Simulation summary

Q: What does HSE06 give for CdBeSe2 (No. 122)?
A: The volume is 22 Å^3/atom.

Task: estimate the r2SCAN result for RbAlO2 (No. 61).
Answer: volume 15 Å^3/atom
As measured, RbAlO2 (Fd-3m) has a volume of 15.47 Å³/atom (diffraction).

Q: What does r2SCAN+rVV10 give for C4H11NBr2 (No. 62)?
A: The volume is 10 Å^3/atom.
In the lab, it shows a volume of 10.80 Å³/atom (115 K, diffraction).

Task: estimate the r2SCAN result for Ba2AuO4 (I4/mmm).
Answer: volume 16 Å^3/atom